PBEsol run on B2 NiAl [Pm-3m] finished: atomic volume = 11.8 Å^3/atom; vs expt.: volume = 11.96 Å³/atom (diffraction)
PBE+D3(BJ) run on orthorhombic chromium trioxide [Ama2, orthorhombic], uniaxial [001] strain of -0.75% finished: atomic volume = 14.5 Å^3/atom; vs expt.: unstrained CrO3 (Ama2): volume = 14.71 Å³/atom (diffraction)
PBE run on GaAlAsSb [Pmm2] finished: atomic volume = 27.0 Å^3/atom
PBE run on trigonal SnSi4C5 [P3m1, trigonal], uniaxial [1-100] strain of -2% finished: atomic volume = 11.5 Å^3/atom
PBEsol run on orthorhombic Fe7MnB4 [Cmm2, orthorhombic], -1.2% isotropic strain within the (001) plane finished: atomic volume = 8.4 Å^3/atom
PET-OMat-S (machine-learned potential) run on TaNb2P3 [Imm2] finished: atomic volume = 16.1 Å^3/atom
PET-MAD-S 1.6 (machine-learned potential) run on rhombohedral AuPd [R-3m, rhombohedral], +0.5% isotropic strain within the (0001) plane finished: atomic volume = 16.4 Å^3/atom
PBE run on monoclinic ZrCu [Cm, monoclinic], +1.5% isotropic strain within the (001) plane finished: atomic volume = 17.8 Å^3/atom